Simulation summary

Within DFT-HSE06, Rb2ZrBr5I (space group I4mm) is found to have a heat of formation of -1.8 eV per atom. Within r²SCAN+SOC, RhAgCu4 (space group P4/mmm) is found to have a heat of formation of 0.1 eV per atom. Within r²SCAN+SOC, orthorhombic Ru5Cu3 (space group Amm2) is found to have a heat of formation of 0.3 eV per atom. Within MACE-MPA-0 (machine-learned potential), hexagonal LiAuSn (space group P63/mmc) is found to have a heat of formation of -0.4 eV per atom. BaSrCa2Sb2O (space group I4mm) was studied in DFT-PBEsol, where its heat of formation equals -1.7 eV per atom. tetragonal Mg4Cu4As3P (space group I4mm) was studied in DFT-HSE06, where its heat of formation equals -0.5 eV per atom. Hf4Al2Si3Ge (space group Cm) was studied in vdW-DF-cx (remark: doubtful: it includes the strain energy of another functional's geometry), where its heat of formation equals -0.6 eV per atom. tetragonal cadmium tin diarsenide (space group P-4m2) was studied in DFT (LDA), where its heat of formation equals -0.1 eV per atom. Experimentally, CdSnAs2 (I-42d) has a formation enthalpy of -0.157 eV/atom. tetragonal NbVAu2 (space group P4/mmm) was studied in DFT-HSE06, where its heat of formation equals 0.0 eV per atom. Within DFT-r2SCAN, orthorhombic copper indium disulfide (space group Pmn21) is found to have a heat of formation of -0.6 eV per atom. Experimentally, CuInS2 (I-42d) has a formation enthalpy of -221.7 kJ/mol. Within WC, rhombohedral ordered Cs1.5Li1.5P (space group R-3m) is found to have a heat of formation of -0.5 eV per atom. tetragonal Sr2CaAl3 (space group P4/mmm) was studied in OFR2 (remark: doubtful: it includes the strain energy of another functional's geometry), where its heat of formation equals -0.2 eV per atom. Within DFT (LDA), tetragonal Ag4CuGaAs (space group P4/mmm) (remark: doubtful: it includes the strain energy of another functional's geometry) is found to have a heat of formation of 0.1 eV per atom. hexagonal Co2Ir (space group P-6m2) was studied in DFT-PBEsol (remark: not the ground state), where its heat of formation equals 0.1 eV per atom. Within PET-OMat-S (machine-learned potential), tetragonal La2PtAg (space group P4/mmm) is found to have a heat of formation of -0.7 eV per atom. trigonal LaHfPt2Ge2 (space group P-3m1) was studied in DFT-HSE06, where its heat of formation equals -1.2 eV per atom. Within TPSS, Au2CdSiS3Te (space group Cm) (remark: doubtful: it includes the strain energy of another functional's geometry) is found to have a heat of formation of -0.2 eV per atom. CaRh3GaGe (space group P-6m2) was studied in MS-PBEl, where its heat of formation equals -0.7 eV per atom. monoclinic Li5BiF8 (space group C2/m) was studied in DFT-PBEsol (remark: doubtful: it relaxed to a cell whose proportions differ from the given one's by over 8%), where its heat of formation equals -2.7 eV per atom. Within DFT-r2SCAN, tetragonal MoCrN (space group P4/nmm) is found to have a heat of formation of -0.3 eV per atom. GeSb4STe6 (space group P-3m1) was studied in rVV10, where its heat of formation equals -0.2 eV per atom. Ca2Sb (space group P4/nmm) was studied in optB88-vdW, where its heat of formation equals -0.9 eV per atom. SrGaAlTeSe3 (space group Aem2) was studied in PET-OMAD-S (machine-learned potential), where its heat of formation equals -1.0 eV per atom. rhombohedral SnAs2S2Te2 (space group R3m) was studied in r²SCAN+rVV10, where its heat of formation equals -0.1 eV per atom. tetragonal Sc4Bi3SbSe4 (space group I4mm) was studied in SCAN (remark: doubtful: it includes the strain energy of another functional's geometry), where its heat of formation equals -1.2 eV per atom. Mo4S5Se3 (space group Cm) was studied in DFT (LDA) (remark: doubtful: it includes the strain energy of another functional's geometry), where its heat of formation equals -1.1 eV per atom. Within DFT-PBEsol, trigonal ordered CdS0.625Te0.375 (space group P3m1) is found to have a heat of formation of -0.5 eV per atom. Within DFT-PBEsol, cubic Tl2NaIrF6 (space group Fm-3m) is found to have a heat of formation of -1.8 eV per atom. Within DFT-r2SCAN, Ca3YPt4Cd2 (space group C2) is found to have a heat of formation of -0.9 eV per atom. Within SOGGA11, trigonal In3Bi2 (space group P-3m1) is found to have a heat of formation of 0.0 eV per atom. Within PET-OMat-S (machine-learned potential), monoclinic TiTa (space group P21/m) is found to have a heat of formation of 0.1 eV per atom. Within DFT-HSE06, pyrochlore-type indium pyrosilicate is found to have a heat of formation of -2.2 eV per atom.